compound & space group & system & method & remark & result & lab value \\
\hline
intermetallic NiGa$_2$Al$_6$ & P$\bar{6}$2m & - & r²SCAN+rVV10 & - & calculated band gap 0.00 eV & - \\
HfTi3Si2 & P-3m1 & - & MACE-MPA-0 (machine-learned potential) & - & elastic constant C$_{44}$ 74.82 GPa; Poisson's ratio (Hill) 0.284; speed of sound (longitudinal, polycrystalline) 6.278 km s⁻¹; transverse elastic wave velocity in the polycrystal 3.447 km s⁻¹; Debye temperature (elastic) 455.0 K & - \\
GaKSiSeS$_3$ & P1 & - & HSEsol & - & bulk elastic modulus 27 GPa & - \\
silver titanium fluoride (Ag$_3$TiF$_7$) & Cm & cell parameters taken from Ag$_3$HfF$_7$ & DFT (PBEsol) & - & calculated band gap 1.71 eV & - \\
AuInTe4 & C2/m & -1.5% biaxial strain in the (001) plane & DFT (PBEsol) & without LO-TO splitting & highest optical phonon frequency at Γ 158 1/cm & - \\
3R-In$_2$ZnS$_4$ & - & - & r²SCAN+D3(BJ)-ATM & - & calculated band gap 0.57 eV & band gap 2.86 eV (single crystal, optical absorption at room temperature) \\
SnPtS2Se2 & P-3m1 & +2% biaxial strain in the (0001) plane, other dimensions held & rev-vdW-DF2 & - & N(E) within ~0.2 eV of E$_F$ 0.165 states/eV per atom; energy relative to the unstrained structure 9.778 meV/atom; mean biaxial stress (tension positive) 3.316 GPa & - \\
Zn$_3$Mg$_3$S$_2$Te$_3$Se & Cm & - & hybrid DFT (HSE06) & - & formation energy per atom -0.96 eV/atom & - \\
P & R-3m & at 6 GPa & DD-r²SCANH & - & calculated direct band gap 1.712 eV & P (orthorhombic black phosphorus (A17), Cmce) at ambient pressure: band gap 0.35 eV \\
CaCd2In & Fm-3m & - & DFT (PBEsol) & - & calculated band gap 0.00 eV & - \\
intermetallic RuCu$_3$Al$_4$ & P4/mmm & - & DFT (PBEsol) & - & bulk elastic modulus 150 GPa & - \\
nickel aluminum germanide (Ni$_4$AlGe$_3$) & Im$\bar{3}$m & - & hybrid DFT (HSE06) & - & lowest Γ-point phonon frequency excluding acoustic modes (imaginary reported as negative) 60.94 1/cm & - \\